Sc3HfZr2P6 (C2/m)
functional: N12
cell volume per atom: 17.2 Å^3/atom

Mg2LiNi (P4/mmm)
functional: TPSS
cell volume per atom: 15.9 Å^3/atom

In5P4Sb (R3m)
functional: GFN1-xTB (tight binding)
cell volume per atom: 27.9 Å^3/atom

rhombohedral LaCu2Si (R-3m)
functional: PBEsol
cell volume per atom: 18.0 Å^3/atom

triclinic HgGaBr4 (P-1)
functional: r2SCAN+D3(BJ)
cell volume per atom: 31.3 Å^3/atom

orthorhombic CsKAu2F8 (Imm2)
functional: r²SCAN
cell volume per atom: 17.6 Å^3/atom

MoSSe (P21/m)
functional: r2SCAN+rVV10
cell volume per atom: 19.7 Å^3/atom

cubic ScTiFe4 (F-43m)
functional: AM05
remark: doubtful
cell volume per atom: 12.8 Å^3/atom

cubic Sc2PdAg (Fm-3m)
functional: r2SCAN+rVV10
cell volume per atom: 18.6 Å^3/atom

EuGe2-type CaSi2
functional: PET-OMAD-S (machine-learned potential)
cell volume per atom: 20.7 Å^3/atom
experiment: volume = 22.25 Å³/atom (diffraction)

NbRhBi (F-43m)
functional: HSE06
cell volume per atom: 20.6 Å^3/atom

cubic InTaO4 (F-43m)
functional: r²SCAN
cell volume per atom: 29.4 Å^3/atom
experiment: InTaO4 (P2/c): volume = 11.98 Å³/atom (diffraction)

trigonal Y3PdIn2 (P-3m1)
functional: HSE12s
cell volume per atom: 25.2 Å^3/atom

hexagonal YIrAl (P-62m)
functional: PBEsol
cell volume per atom: 18.7 Å^3/atom

tetragonal HfZr2Pd (P4/mmm)
functional: HISS
cell volume per atom: 20.7 Å^3/atom

β-SrAl2O4 (P6_322)
functional: rigid-ion Morse (force field)
cell volume per atom: 14.0 Å^3/atom
experiment: SrAl2O4 (P21): volume = 13.71 Å³/atom (diffraction)